{"compound": "CoB (cobalt monoboride)", "space_group": "Pnma", "method": "MACE-MPA-0 (a learned potential that was trained on PBE), at its own relaxed structure and not DFT's", "volume [Å³ per atom]": 7.8, "experimental value": "volume = 7.86 Å³/atom (diffraction)"}